{"compound": "Ti4S2Se5Te", "space_group": "P3m1", "method": "r2SCAN+D3(BJ)", "volumetric mass density [g/cc]": 4.949, "average nearest-neighbor distance [Å]": 2.519, "lattice parameter along the a axis [Å]": 3.524, "c [Å]": 24.27, "mean distance d_avg of the 6 nearest atoms from the Ti site [Å]": 2.542}
{"compound": "TaGa", "space_group": "Cmcm", "method": "DFT (PBEsol)", "volumetric mass density [g/cc]": 13.04, "average nearest-neighbor distance [Å]": 2.509, "lattice parameter along the a axis [Å]": 3.468, "unit-cell parameter b [Å]": 9.868, "c [Å]": 3.731, "mean distance d_avg of the 2 nearest atoms from the Ga site [Å]": 2.414}
{"compound": "OSZn2", "space_group": "Pm", "method": "hybrid DFT (HSE06)", "volumetric mass density [g/cc]": 4.788, "average nearest-neighbor distance [Å]": 2.083, "lattice parameter along the a axis [Å]": 6.070, "unit-cell parameter b [Å]": 3.554, "c [Å]": 8.863, "cell angle beta (conventional cell) [degrees]": 103.3}
{"compound": "Ni3Si", "space_group": "Fm-3m", "method": "DFT (r2SCAN)", "volumetric mass density [g/cc]": 8.091, "average nearest-neighbor distance [Å]": 2.387, "lattice parameter along the a axis [Å]": 5.514, "mean distance d_avg of the 8 nearest atoms from the Ni site [Å]": 2.387, "experiment": "Ni3Si (Pm-3m): density 7.87 g/cm³"}
{"compound": "Cl2K", "space_group": "C2/m", "method": "DFT (PBEsol)", "volumetric mass density [g/cc]": 1.948, "average nearest-neighbor distance [Å]": 2.656, "lattice parameter along the a axis [Å]": 19.60, "unit-cell parameter b [Å]": 4.332, "c [Å]": 4.426, "cell angle beta (conventional cell) [degrees]": 93.43}
{"compound": "Cu2SnTe3", "space_group": "Imm2", "method": "DFT (r2SCAN)", "volumetric mass density [g/cc]": 6.061, "average nearest-neighbor distance [Å]": 2.610, "lattice parameter along the a axis [Å]": 4.362, "unit-cell parameter b [Å]": 12.98, "c [Å]": 6.082, "mean distance d_avg of the 4 nearest atoms from the Te site [Å]": 2.659, "experiment": "a = 4.274, b = 12.833 Å (powder XRD, on the paper's own axes); Cu2SnTe3 (cubic, F-43m): density 6.28 g/cm³ (calculated from X-ray cell)"}
{"compound": "BiLaNa2SSe3", "space_group": "Pm", "method": "DFT (r2SCAN)", "volumetric mass density [g/cc]": 5.095, "average nearest-neighbor distance [Å]": 2.938, "lattice parameter along the a axis [Å]": 7.326, "unit-cell parameter b [Å]": 4.255, "c [Å]": 7.345, "cell angle beta (conventional cell) [degrees]": 109.3}
{"compound": "Al2C3GaW6", "space_group": "Cm", "method": "DFT (r2SCAN)", "volumetric mass density [g/cc]": 13.42, "average nearest-neighbor distance [Å]": 2.295, "lattice parameter along the a axis [Å]": 5.068, "unit-cell parameter b [Å]": 8.784, "c [Å]": 7.220, "cell angle beta (conventional cell) [degrees]": 103.5}
{"compound": "Cu2In", "space_group": "Cmcm", "method": "DFT (r2SCAN)", "volumetric mass density [g/cc]": 8.946, "average nearest-neighbor distance [Å]": 2.580, "lattice parameter along the a axis [Å]": 8.823, "unit-cell parameter b [Å]": 4.726, "c [Å]": 4.307, "smallest separation between any copper atom and another atom [Å]": 2.521}
{"compound": "H2TeTi", "space_group": "Cm", "method": "DFT (r2SCAN)", "volumetric mass density [g/cc]": 6.058, "average nearest-neighbor distance [Å]": 2.143, "mean separation ⟨d⟩ between titanium and its 6 closest neighbors [Å]": 2.030}
{"compound": "AuLaTe2", "space_group": "C2/m", "method": "DFT (r2SCAN)", "volumetric mass density [g/cc]": 7.019, "average nearest-neighbor distance [Å]": 2.772, "lattice parameter along the a axis [Å]": 7.915, "unit-cell parameter b [Å]": 5.304, "c [Å]": 6.921, "cell angle beta (conventional cell) [degrees]": 105.8}
{"compound": "HfS6Zr2", "space_group": "P-31m", "method": "r2SCAN+D3(BJ)", "volumetric mass density [g/cc]": 4.532, "average nearest-neighbor distance [Å]": 2.541, "lattice parameter along the a axis [Å]": 6.327, "c [Å]": 5.847, "mean separation ⟨d⟩ between hafnium and its 6 closest neighbors [Å]": 2.535, "mean separation ⟨d⟩ between zirconium and its 6 closest neighbors [Å]": 2.562}
{"compound": "Ba4GeS4Se4Si", "space_group": "Pm", "method": "DFT (r2SCAN)", "volumetric mass density [g/cc]": 4.414, "average nearest-neighbor distance [Å]": 2.505, "lattice parameter along the a axis [Å]": 6.979, "unit-cell parameter b [Å]": 6.879, "c [Å]": 9.048, "cell angle beta (conventional cell) [degrees]": 108.6}
{"compound": "AgIn2ZnZr2", "space_group": "P-6m2", "method": "DFT (r2SCAN)", "volumetric mass density [g/cc]": 8.085, "average nearest-neighbor distance [Å]": 2.833, "mean separation ⟨d⟩ between silver and its 11 closest neighbors [Å]": 3.023, "mean separation ⟨d⟩ between zinc and its 11 closest neighbors [Å]": 3.021}
{"compound": "Al3Co4W", "space_group": "I4/mmm", "method": "DFT (r2SCAN)", "volumetric mass density [g/cc]": 8.626, "average nearest-neighbor distance [Å]": 2.496, "lattice parameter along the a axis [Å]": 4.103, "c [Å]": 11.45, "mean distance d_avg of the 8 nearest atoms from the Co site [Å]": 2.501}
{"compound": "NbZr2", "space_group": "I4/mmm", "method": "DFT (r2SCAN)", "volumetric mass density [g/cc]": 7.170, "average nearest-neighbor distance [Å]": 2.950, "lattice parameter along the a axis [Å]": 3.489, "c [Å]": 10.48, "mean distance d_avg of the 8 nearest atoms from the Zr site [Å]": 3.065}
{"compound": "Nb2Ti", "space_group": "P63/mmc", "method": "DFT (r2SCAN)", "volumetric mass density [g/cc]": 7.252, "average nearest-neighbor distance [Å]": 2.677, "lattice parameter along the a axis [Å]": 4.805, "c [Å]": 5.353, "mean separation ⟨d⟩ between titanium and its 11 closest neighbors [Å]": 2.923, "mean separation ⟨d⟩ between niobium and its 11 closest neighbors [Å]": 2.965}
{"compound": "In2Ni", "space_group": "I4/mcm", "method": "DFT (r2SCAN)", "volumetric mass density [g/cc]": 8.592, "average nearest-neighbor distance [Å]": 2.701, "lattice parameter along the a axis [Å]": 6.315, "c [Å]": 5.589, "mean distance d_avg of the 10 nearest atoms from the Ni site [Å]": 2.720}
{"compound": "LuO4Sr", "space_group": "Cm", "method": "DFT (PBEsol)", "volumetric mass density [g/cc]": 6.487, "average nearest-neighbor distance [Å]": 1.909, "unit-cell parameter b [Å]": 3.736, "c [Å]": 6.666, "cell angle beta (conventional cell) [degrees]": 95.38, "mean distance d_avg of the 8 nearest atoms from the Lu site [Å]": 2.396}
{"compound": "CMgTa2", "space_group": "R-3m", "method": "DFT (r2SCAN)", "volumetric mass density [g/cc]": 10.54, "average nearest-neighbor distance [Å]": 2.403, "lattice parameter along the a axis [Å]": 3.102, "c [Å]": 22.60, "mean distance d_avg of the 3 nearest atoms from the Ta site [Å]": 2.170}
{"compound": "AgLi4NBr2", "space_group": "R-3m", "method": "DFT (r2SCAN)", "volumetric mass density [g/cc]": 3.943, "average nearest-neighbor distance [Å]": 2.279, "lattice parameter along the a axis [Å]": 3.789, "c [Å]": 31.44, "mean distance d_avg of the 6 nearest atoms from the Ag site [Å]": 2.879}
{"compound": "B2CsNbO6", "space_group": "R-3m", "method": "DFT (r2SCAN)", "volumetric mass density [g/cc]": 3.988, "average nearest-neighbor distance [Å]": 1.617, "lattice parameter along the a axis [Å]": 5.158, "c [Å]": 18.62, "mean distance d_avg of the 6 nearest atoms from the Cs site [Å]": 3.241}
{"compound": "OsTa2", "space_group": "P-3m1", "method": "DFT (r2SCAN)", "volumetric mass density [g/cc]": 18.59, "average nearest-neighbor distance [Å]": 2.756, "lattice parameter along the a axis [Å]": 4.534, "c [Å]": 5.541, "mean distance d_avg of the 8 nearest atoms from the Ta site [Å]": 2.775}
{"compound": "GaLuNi", "space_group": "P-6m2", "method": "DFT (r2SCAN)", "volumetric mass density [g/cc]": 9.691, "average nearest-neighbor distance [Å]": 2.598, "lattice parameter along the a axis [Å]": 4.185, "c [Å]": 3.428, "mean distance d_avg of the 12 nearest atoms from the Lu site [Å]": 2.962}